First-principles data

In experiments on unstrained Cu2O (cuprite, Pn-3m), the band gap is 2.0 eV. At the PBEsol level, Cu2O (space group Pn-3m) (+2% biaxial strain in the (110) plane) shows a calculated band gap Eg of 0.47 eV.
According to HSE12s+SOC, Hf3Si4C7 (space group R3m) has a calculated band gap Eg of 1.50 eV.
At the HISS level, monoclinic SnSiP₂ (space group Cm) shows a calculated band gap Eg of 0.77 eV.
According to LAK, tetragonal Au₂AgZn (space group P4/mmm) has a calculated band gap Eg of 0.00 eV.
According to rev-vdW-DF2, cubic CuIn₄ (space group Pm-3m) has a calculated band gap Eg of 0.00 eV.
At the TASK level, tetragonal SnSi₇ (space group P-4m2) (biaxially strained by +1% in the (001) plane) shows a calculated band gap Eg of 0.65 eV.
At the HSE12s+SOC level, rhombohedral SnHg₃ZnS₅ (space group R3m) shows a calculated band gap Eg of 0.87 eV.
Experimentally, LiGaSe2 (Pna21) has a band gap of 3.66 eV (at 80 K, from the optical absorption edge, on a single crystal). According to QSGW, LiGaSe2 (space group P-4m2) has a calculated band gap Eg of 3.41 eV.